DFT results

Q: What does DFT-r2SCAN give for vacancy-ordered double perovskite Rb2SnCl6 (space group Fm-3m) (-3% uniaxial strain along [110])?
A: The computed band gap is 2.9 eV.
In the lab, unstrained Rb2SnCl6 (Fm-3m) shows an optical gap of 4.42 eV (powder, diffuse reflectance).

Q: What does PET-OMat-S (machine-learned potential) give for 2H-silicon carbide (at 12 GPa, started as wurtzite)?
A: The enthalpy relative to the P63mc (form 1) structure is 4.60 meV/atom.